Simulation summary

Sc2AsTe [R3m, rhombohedral]; hybrid DFT (HSE06); density of states within about 0.2 eV of the Fermi level 0.457 states/eV per atom; mean Fermi velocity 4.112 10⁵ m/s
α-Zn2V2O7; DFT-PBEsol (remark: without LO-TO splitting); highest zone-center phonon 964 cm-1
ScSeH [P-6m2]; PBE0; bulk modulus 101 GPa
L21 YPd2Sn, at p = 5 GPa; DFT (r2SCAN); lattice constant a 6.667 Å; density 9.425 g/cm³; mean distance to the nearest neighbour 2.887 Å; shortest distance from Pd to its first shell of neighbours 2.887 Å; longest distance from Pd to its first shell of neighbours 2.887 Å; change in volume -3.735 % [measured: YPd2Sn (Fm-3m) at ambient pressure: a = 6.716 Å (polycrystal, powder X-ray diffraction)]
HfPd [P4/nmm]; hybrid DFT (HSE06); volume 18.3 Å³/atom
Cs2TlGaCl6 [Fm-3m, cubic]; BEEF-vdW; formation energy -1.63 eV/atom
Al3NPAs [Imm2, orthorhombic], at p = 5 GPa; r2SCAN0; theoretical band gap 2.25 eV
MgTaAu2 [I4/mmm, tetragonal]; rev-vdW-DF2; volume 17.6 Å³/atom